Calculated properties

1. W₂V (I4/mmm), shear strain of +4.5% between the [001] and [110] directions: PBEsol+DMFT calculated bandgap 0.00 eV
2. RbIrS2 (R-3m), on the lattice of CsIrS2: CAM-B3LYP calculated bandgap 5.18 eV
3. Ti₂LuYN₂O₄ (C2): DD-r²SCANH+SOC calculated bandgap 2.74 eV
4. Mo₅Ta (P2/m), -2% uniaxial strain parallel to [100]: PBEsol (remark: doubtful: it relaxed to a cell whose proportions differ from the given one's by over 8%) calculated bandgap 0.00 eV
5. Al₂Ru (I4/mmm), -1.5% uniaxial strain parallel to [110]: PBEsol calculated bandgap 0.00 eV [expt.: unstrained Al2Ru (Fddd): band gap = 0.3 eV (polycrystal, 95% dense, Arrhenius fit of resistivity above 500 K)]
6. YCd2SbO6 (R3): evGW0@r²SCAN calculated bandgap 3.87 eV
7. Tl₂MgCaCl₆ (R-3): DSH calculated bandgap 6.65 eV
8. W2V2Si3Ge (Pm): HSE06 calculated bandgap 0.00 eV
9. AlTlCu₂Te₄ (I-42m): r2SCAN calculated bandgap 0.00 eV
10. PtLaAsO₆ (P312), using the LaPtSbO₆ cell parameters: QSGW calculated bandgap 4.93 eV
11. LaBa₂S₃ (P-3m1): PBEsol calculated bandgap 0.00 eV
12. Ru₂LaSi₂N (I4/mmm), -1.5% uniaxial strain parallel to [110]: PBEsol calculated bandgap 0.00 eV